Hg5S2Se2Te (#119), Imm2 atomic arrangement with 57% mixed pairs / PBEsol / V/N: 28.6 Å³ per atom
delta-MoN (#186), uniaxial [0001] strain of -3% / MACE-MPA-0 (machine-learned potential) / V/N: 9.9 Å³ per atom; vs measured: unstrained MoN (P63mc): volume = 10.01 Å³/atom (diffraction)
L10 PdPt / r2SCAN / V/N: 15.1 Å³ per atom
HfN4Ta3 (#187) / MACE-MPA-0 (machine-learned potential) / V/N: 10.9 Å³ per atom
TaNbS5 (I4mm) / SevenNet-0 (machine-learned potential) / V/N: 34.3 Å³ per atom
O5SnW (#6), -0.8% isotropic strain within the (001) plane / PBEsol / V/N: 13.4 Å³ per atom
Nb3Zr (#65), -2.4% isotropic strain within the (001) plane / ADP (force field) (remark: doubtful: it relaxed to a cell whose proportions differ from the given one's by over 8%) / V/N: 18.5 Å³ per atom
CaMg2Sb2 (#164) / MACE-MPA-0 (machine-learned potential) / V/N: 28.9 Å³ per atom; vs measured: volume = 28.51 Å³/atom (diffraction)
Al4Ni3 (#12) / PBEsol / V/N: 14.0 Å³ per atom
Cs2PbSnBr5Cl (Amm2) / PBE+D3 / V/N: 39.2 Å³ per atom
Ti3VSi4 (Pmmm) / PW91 / V/N: 14.3 Å³ per atom
RuVO4 (Cmmm), -1.5% biaxial strain in the (001) plane / PBEsol / V/N: 9.8 Å³ per atom
Ca4GaSb (R-3m) / PBEsol / V/N: 32.7 Å³ per atom
PtRh (#166), +0.8% isotropic strain within the (0001) plane / PBEsol / V/N: 14.4 Å³ per atom
AsGa6P5 (#156) / revPBE / V/N: 22.1 Å³ per atom
S4VW (#187), uniaxial [1-100] strain of +1% / PBE+D3(BJ) / V/N: 17.0 Å³ per atom
orthorhombic perovskite BaO3Ti, pressure: 2.5 GPa / rigid-ion Morse (force field) (remark: doubtful) / V/N: 12.6 Å³ per atom; vs measured: BaO3Ti (Amm2) at ambient pressure: volume = 12.87 Å³/atom (diffraction)
Ta10Ge3Si3 (Fmm2), -1% uniaxial strain along [100] / r2SCAN / V/N: 16.1 Å³ per atom
B1 FK, +0.8% isotropic strain within the (001) plane / PBEsol+D3(BJ) / V/N: 18.1 Å³ per atom; vs measured: unstrained FK (Fm-3m): volume = 19.11 Å³/atom (diffraction)
hcp Tc (P63/mmc), at 20 GPa / PBEsol / V/N: 13.2 Å³ per atom; vs measured: Tc (P63/mmc) at ambient pressure: volume = 14.30 Å³/atom (diffraction)
AlN6Sc2Y3 (#8) / r2SCAN / V/N: 12.7 Å³ per atom
Pb6SSe5 (C2/m), at 1 GPa / PBE / V/N: 29.0 Å³ per atom
Si3C2Sn (I-4m2), at 5 GPa / PBE / V/N: 14.8 Å³ per atom
BaO6SrTi2 (#160), -3% isotropic strain within the (0001) plane / rigid-ion Morse (force field) (remark: doubtful) / V/N: 11.9 Å³ per atom